First-principles data

| formula | space group | system | theory | remark | result | observed |
|---|---|---|---|---|---|---|
| α-lithium aluminum oxide | - | - | PET-OMat-S+D3(BJ) (machine-learned potential) | - | volume 7.9 Å³ per atom | LiAlO2 (P41212): volume = 10.52 Å³/atom (diffraction) |
| Pt3SeS5 | - | nanosheet, both in-plane lattice constants changed by +2.25% | HSE06@PBE | doubtful | IP 6.84 eV | - |
| FeMn3Na4O8 | P2/m, monoclinic | - | PBE+U | - | largest atomic spin magnetic moment 4.260 μB | - |
| VLiF4 | I41md, tetragonal | - | PBE | - | largest atomic spin magnetic moment 1.873 μB | - |
| dimanganese phosphide | P-62m, hexagonal | spin-polarized, FM | revTPSS | - | volume 11.2 Å³ per atom | Mn2P (P-62m): volume = 12.26 Å³/atom (diffraction) |
| LaYbAl2O6 | P-3m1 | - | PBEsol | - | average electron effective mass 0.39 m0 | - |
| spinel trinickel tetrasulfide | - | - | PBEsol | - | formation energy from the elements -0.49 eV atom⁻¹ | formation enthalpy = -301.11 kJ/mol (298 K) |
| B2 RuTi | - | - | PBEsol | - | mass density 8.766 g/cm³; nearest-neighbor distance averaged over all atoms 2.636 Å; cell length a 3.044 Å; average Ti-site bond length (8 nearest neighbors) 2.636 Å | a = 3.067 Å (B2) |
| ZrCo3Cs2F12 | R-3m, rhombohedral | - | PBE+U | - | cell length a 7.519 Å; c-axis lattice parameter 19.61 Å | - |
| cadmium metagermanate | R-3c, rhombohedral | - | PBEsol | - | Debye characteristic temperature from elastic data 538.8 K | - |
| IGZO | R3m, rhombohedral | -1% [11-20] uniaxial strain | MACE-MPA-0 (machine-learned potential) | - | ΔE vs. the undeformed cell 0.545 meV atom⁻¹; tension-positive uniaxial stress -1.431 GPa | - |
| ZrCaO2Se | P4/mmm, tetragonal | - | HSE06 | - | computed band-gap energy 3.31 eV | - |